DFT results

compound & space group & system & method & remark & result & measured \\
\hline
HfInTi$_6$ & Amm2, No. 38 & - & SCAN+rVV10 & - & DOS within ~0.4 eV of E$_F$ 1.148 states/eV per atom & - \\
TiAu2 & I4/mmm & As substituting for Ti, 1 in 9 & r²SCAN & - & DOS within ~0.4 eV of E$_F$ 0.496 states/eV per atom; spin polarization P close to the Fermi level 37.16 %; total magnetization of the cell 4.05 μ_B; largest single-site spin moment (m$_{max}$) 0.438 μ_B & - \\
AuBa$_2$Ge$_3$Pd$_4$ & P$\bar{4}$m2, No. 115 & point defect Cu$_{Au}$, 1 in 4 & PBEsol & - & DOS within ~0.4 eV of E$_F$ 0.540 states/eV per atom & - \\
Ba$_4$BiSe$_2$ & I4$_1$/amd, No. 141 & - & HSE06 & - & DOS within ~0.4 eV of E$_F$ 0.564 states/eV per atom & - \\
MoNTi & P4/nmm, No. 129 & point defect V$_{Ti}^{0}$, 24-atom cell & WC & - & DOS within ~0.4 eV of E$_F$ 0.534 states/eV per atom & - \\
Fe$_3$LaO$_9$Sr$_2$ & P$\bar{3}$m1, No. 164 & - & r²SCAN & - & DOS within ~0.4 eV of E$_F$ 0.222 states/eV per atom; spin polarization P close to the Fermi level -10.25 %; largest single-site spin moment (m$_{max}$) 3.495 μ_B & Fe3LaO9Sr2 (P-3c1): ordered moment 2.53 μB (for Fe, 5 K, neutron powder diffraction) \\
CuFe$_4$MnO$_8$ & F$\bar{4}$3m, No. 216 & point defect Li$_{i}^{0}$, 28-atom cell & r²SCAN+rVV10 & - & DOS within ~0.4 eV of E$_F$ 0.408 states/eV per atom; spin polarization P close to the Fermi level 37.90 %; total magnetization of the cell 48.55 μ_B; largest single-site spin moment (m$_{max}$) 4.101 μ_B & - \\
TaNbW2C3 & R3m & neutral W-on-Nb antisite, 28-atom cell & PBEsol & - & DOS within ~0.4 eV of E$_F$ 0.451 states/eV per atom & - \\
Mn$_3$O$_6$Re & P2$_1$/c, No. 14 & - & r²SCAN+rVV10 & not the ground state; doubtful: the run may have ended in a false, metastable or unconverged electronic or spin state & DOS within ~0.4 eV of E$_F$ 0.263 states/eV per atom; spin polarization P close to the Fermi level -34.10 % & - \\
AgInPt$_6$ & P4/mmm, No. 123 & point defect V$_{In}^{0}$, 32-atom cell & r²SCAN & - & DOS within ~0.4 eV of E$_F$ 0.799 states/eV per atom & - \\
IrPd$_2$Te$_6$ & P$\bar{3}$1m, No. 162 & point defect V$_{Te}^{0}$, 27-atom cell & PBEsol & - & DOS within ~0.4 eV of E$_F$ 0.436 states/eV per atom & - \\
Sr$_5$Zn$_6$ & Cmmm, No. 65 & point defect V$_{Zn}^{0}$ (site 3 of 3), 33-atom cell & r²SCAN+SOC & - & DOS within ~0.4 eV of E$_F$ 0.818 states/eV per atom & - \\
Sc4Se3S & Cmmm & B substituting for Se (site 2 of 2), 1 in 12 & r²SCAN & - & DOS within ~0.4 eV of E$_F$ 0.475 states/eV per atom & - \\
AlS & Fm-3m & - & r²SCAN-L & - & DOS within ~0.4 eV of E$_F$ 0.376 states/eV per atom & - \\
Pd$_4$Sb$_4$Sr$_3$ & Pmmm, No. 47 & - & rev-vdW-DF2 & - & DOS within ~0.4 eV of E$_F$ 0.358 states/eV per atom & - \\
PdW$_{15}$ & R$\bar{3}$m, No. 166 & far pair & HSE06 & - & DOS within ~0.4 eV of E$_F$ 0.422 states/eV per atom & - \\